Computed values

* Al3As2Sb (P3m1), biaxially strained by +1% in the (0001) plane, cell otherwise fixed: PBE0@PBE calculated energy band gap 1.65 eV
* ordered Ge0.25Si0.75 (P2/m), (100) biaxial strain, ε = -0.8%: r²SCAN (remark: without LO-TO splitting) ω_max(Γ) 510 cm-1; vs lab value: Ge0.25Si0.75 (diamond-type random alloy, Fd-3m): highest zone-centre phonon 502 cm⁻¹ (film, 300 K, Raman scattering)
* ordered In0.1Ga0.1Al0.8Sb (Cm): PET-MAD-S 1.6 (machine-learned potential) Debye characteristic temperature from elastic data 256.3 K
* BiAlSe2Te (R3m): DFT-LDA mean atomic volume 25.8 A^3/atom
* Li2PdO2 (Immm), lattice fixed to that of Li2CuO2: rSCAN calculated minimum direct band gap 2.167 eV
* Ca2BiNbO6 (Amm2): AM05 calculated energy band gap 3.11 eV
* Zn2HfGeO6 (R3), P = 4 GPa: PET-OMAD-S (machine-learned potential) mean atomic volume 10.3 A^3/atom
* tetragonal PbTiO3, (001) biaxial strain, ε = +1%: GGA-PBEsol calculated energy band gap 1.62 eV
* YGaAl2N4 (C2/m): GGA-PBEsol average electron effective mass 0.44 m0
* Ba2ZrTiO6 (Pmm2), +1.6% uniaxial strain along [100], other dimensions held: GGA-PBEsol average nearest-neighbour interatomic distance 2.146 angstrom, shortest O nearest-neighbour distance 1.817 angstrom, first-shell O bond distance (max.) 2.121 angstrom
* Tl3AsS3 (R3m), -2% biaxial strain in the (11-20) plane: PET-OMat-S (machine-learned potential) mean atomic volume 28.7 A^3/atom; vs lab value: unstrained Tl3AsS3 (R3m): volume 26.41 Å³/atom (diffraction)
* La2ScNb (Pmm2): GGA-PBE calculated energy band gap 0.00 eV
* tetragonal SiS2 (I-42d): GGA-PBE mean atomic volume 22.8 A^3/atom; vs lab value: volume 21.34 Å³/atom (diffraction)
* Ge2SiC (Pmm2), ε_[010] = +1%, uniaxial: PET-MAD-S 1.6 (machine-learned potential) (remark: doubtful: it relaxed to a cell whose proportions differ from the given one's by over 8%; without LO-TO splitting) ω_max(Γ) 659 cm-1
* MnPt4 (I4/mmm): DFT-LDA magnetization M 0.74 μ_B/atom
* NbSiC2 (R3m), +0.75% uniaxial strain along [1-100]: PET-OMAD-S (machine-learned potential) mean atomic volume 12.2 A^3/atom
* ordered Ba0.5Ca0.5HfO3 (Pmm2), P = 6 GPa: HSE06@PBE calculated minimum direct band gap 5.668 eV
* L12 YPt3 (Pm-3m): r²SCAN mean atomic volume 17.2 A^3/atom; vs lab value: volume 16.84 Å³/atom (diffraction)
* ordered Ga0.5Al1.5S3 (R3), (0001) biaxial strain, ε = +0.8%: GGA-PBE length of lattice vector a 6.156 angstrom, cell parameter along the c axis 16.46 angstrom, calculated density 3.163 g/cm3, average nearest-neighbour interatomic distance 2.407 angstrom, shortest S nearest-neighbour distance 2.398 angstrom, first-shell S bond distance (max.) 2.586 angstrom
* TaWMoNi (F-43m): MACE-MPA-0 (machine-learned potential) (remark: without LO-TO splitting) ω_max(Γ) 187 cm-1
* ordered Ga0.5Al0.5N (P3m1): GLLB-SC average electron effective mass 0.25 m0
* Cs2SnI6 (Fm-3m): GGA-PBEsol (remark: without LO-TO splitting) ω_max(Γ) 157 cm-1
* Li2PTaO6 (R3): DFT-LDA average electron effective mass 1.35 m0
* fluorite-type LuH2, biaxially strained by +1.5% in the (110) plane, cell otherwise fixed: PET-OMAD-S (machine-learned potential) energy difference ΔE with respect to the unstrained lattice 5.515 meV per atom, mean in-plane stress σ∥ (positive = tensile) 5.838 GPa